When Sr3Au11 [Immm] is calculated with r²SCAN, the atomic volume is 22.3 Å³/atom.
When Sn₄Mn₆ScGe₂ [P6/mmm] is calculated with r²SCAN (remark: metallic, and in good metals electrons carry most of the heat), the ratio of bulk to shear moduli (K/G) is 1.26, the compressional wave velocity is 4.50 km s⁻¹, the transverse sound velocity is 2.79 km s⁻¹, the Debye velocity is 3.08 km s⁻¹, the Debye temperature (ΘD) is 354 K and the κL,min is 0.84 W/m·K.
When ScRuPdAl [Pmmm] is calculated with r²SCAN, the Vzz(Al) is -1.59 ×10²¹ V/m², the ηQ(Al) is 0.34, the Al quadrupolar coupling magnitude is 5.64 MHz and the maximum aluminum nuclear quadrupole resonance (NQR) frequency is 1.66 MHz.
When YTiCo11 [Imm2] is calculated with r²SCAN, the atomic volume is 12.4 Å³/atom.
We ran GW (G0W0 from r²SCAN) on silver pyrosulfate [P1̄] and found that its computed Eg^dir is 5.68 eV, its Z(VBM) is 0.80, its renormalisation factor Z at the conduction-band minimum is 0.85, its bandgap calculated with spin–orbit coupling (SOC) is 5.36 eV and its computed lowest direct energy gap with spin–orbit effects is 5.61 eV.
Measurements on Pt3Co (Pm-3m) find a C11 of 297 GPa (L12 ordered (Cu3Au type), single crystal, 300 K, inelastic neutron scattering) and a C44 of 102 GPa (L12 ordered (Cu3Au type), single crystal, 300 K, inelastic neutron scattering). When L12-ordered Pt₃Co is calculated with r²SCAN, the elastic stiffness constant C11 is 339 GPa, the elastic stiffness constant C12 is 196 GPa and the elastic stiffness constant C44 is 118 GPa.
When HfPuLiS₄ [Imma] is calculated with r²SCAN, the average volume of lithium atoms by Bader partitioning is 4.3 Å³, the average volume of plutonium atoms by Bader partitioning is 20.3 Å³, the average volume of hafnium atoms by Bader partitioning is 12.4 Å³ and the average volume of sulfur atoms by Bader partitioning is 32.5 Å³.
We ran r²SCAN+U on TiURa₂O₆ [I4/mmm] and found that its average volume of radium atoms by Bader partitioning is 25.1 Å³, its average volume of uranium atoms by Bader partitioning is 14.8 Å³, its average volume of titanium atoms by Bader partitioning is 8.4 Å³ and its average volume of oxygen atoms by Bader partitioning is 13.6 Å³.
We ran HSE on TbSmNBr₃ [C2/m] (remark: 4f levels left out) and found that its computed energy gap is 2.72 eV.
When YCe₂LaS₄ [P2/m] is calculated with r²SCAN, the atomic volume is 23.9 Å³/atom.
When Fe₁₃Ge₃ [Pm3̄m] is calculated with r²SCAN, the heat of formation is -0.03 eV atom⁻¹.
We ran r²SCAN on AgBa₄F₁₀ [R3̄m] and found that its valence band edge splitting ΔEv between spin channels is 0.33 eV and its CBM offset between the two spin channels is 4.67 eV.
We ran r²SCAN on Ta2W2Ru [I4/mmm] and found that its imaginary part of the interband dielectric function at 3 eV is 23 and its imaginary part of the interband dielectric function at 5 eV is 17.
We ran r²SCAN on SnInMg [I4mm] and found that its unscreened plasma frequency is 8.76 eV, its root-mean-square Fermi velocity is 12.7 ×10⁵ m/s, its electrical resistivity times electron MFP is 8.56 ×10⁻¹⁶ Ω m², its smallest intraband plasma frequency is 7.38 eV, its ωp,max is 9.38 eV and its resistivity scaling figure of merit ρλ for the best axis is 7.89 ×10⁻¹⁶ Ω m².
We ran r²SCAN+rVV10 on AlSr₃As₃ [Cmce] and found that its elastic stiffness constant C11 is 88.4 GPa, its elastic stiffness constant C12 is 29.8 GPa, its elastic stiffness constant C13 is 22.3 GPa, its elastic stiffness constant C22 is 78.4 GPa, its elastic stiffness constant C23 is 33.3 GPa and its elastic stiffness constant C33 is 95.9 GPa.
When Sn₂Cu₅Ti [P4/mmm] is calculated with r²SCAN, the hyperbolic window width is 0.00 eV and the interband ε2 averaged over 800–2500 nm is 28.